formula & space group & system & theory & result & measured \\
\hline
Hf$_3$Zr$_3$Ru$_4$Ir$_2$ & P4/mmm & superlattice with a 1 + 1 repeat & SevenNet-0 (machine-learned potential) & elastic stiffness c44 35.16 GPa; ν$_H$ 0.451; v$_L$ (polycrystal) 4.168 km s⁻¹; aggregate shear-wave velocity V$_S$ 1.245 km s⁻¹; Debye temperature derived from elastic moduli 162.4 K & - \\
BeAlGaTe$_4$ & I$\bar{4}$ & superlattice with a 1 + 1 repeat & PET-OMat-S+D3(BJ) (machine-learned potential) & elastic stiffness c44 34.40 GPa; highest Gamma-point phonon wavenumber of the calculated cell 470.3 cm⁻¹; ν$_H$ 0.226; v$_L$ (polycrystal) 3.766 km s⁻¹; aggregate shear-wave velocity V$_S$ 2.241 km s⁻¹; Debye temperature derived from elastic moduli 243.6 K & - \\
FePd$_2$Cu & P4/mmm & - & EAM (force field) & elastic stiffness c44 76.75 GPa; ν$_H$ 0.369; v$_L$ (polycrystal) 4.706 km s⁻¹; aggregate shear-wave velocity V$_S$ 2.145 km s⁻¹; Debye temperature derived from elastic moduli 303.0 K & - \\
Ca2LuGeN & P4/mmm & - & SevenNet-0 (machine-learned potential) & elastic stiffness c44 47.22 GPa; highest Gamma-point phonon wavenumber of the calculated cell 315.6 cm⁻¹; ν$_H$ 0.272; v$_L$ (polycrystal) 5.030 km s⁻¹; aggregate shear-wave velocity V$_S$ 2.816 km s⁻¹; Debye temperature derived from elastic moduli 339.0 K & - \\
Ti4Fe3Ir & P4/mmm & - & DFT-PBEsol & elastic stiffness c44 75.10 GPa; ν$_H$ 0.328; v$_L$ (polycrystal) 6.076 km s⁻¹; aggregate shear-wave velocity V$_S$ 3.072 km s⁻¹; Debye temperature derived from elastic moduli 436.2 K & - \\
wurtzite HgTe & - & - & DFT-r2SCAN & elastic stiffness c44 11.05 GPa; ν$_H$ 0.349; v$_L$ (polycrystal) 2.738 km s⁻¹; aggregate shear-wave velocity V$_S$ 1.320 km s⁻¹; Debye temperature derived from elastic moduli 134.2 K & HgTe (F-43m): Poisson's ratio = 0.344 (isotropic average of measured elastic constants), longitudinal speed of sound = 2.76 km/s (298 K); HgTe (sphalerite, F-43m): Debye temperature = 141 K \\
WRh$_2$Ni & I4/mmm & - & PET-OMat-S (machine-learned potential) & elastic stiffness c44 156.2 GPa; highest Gamma-point phonon wavenumber of the calculated cell 228.4 cm⁻¹; ν$_H$ 0.300; v$_L$ (polycrystal) 5.659 km s⁻¹; aggregate shear-wave velocity V$_S$ 3.025 km s⁻¹; Debye temperature derived from elastic moduli 420.7 K & - \\
Sc4RuCuAgGa & R-3m & 2 + 2 superlattice & SevenNet-0 (machine-learned potential) & elastic stiffness c44 16.55 GPa; ν$_H$ 0.401; v$_L$ (polycrystal) 4.461 km s⁻¹; aggregate shear-wave velocity V$_S$ 1.810 km s⁻¹; Debye temperature derived from elastic moduli 231.6 K & - \\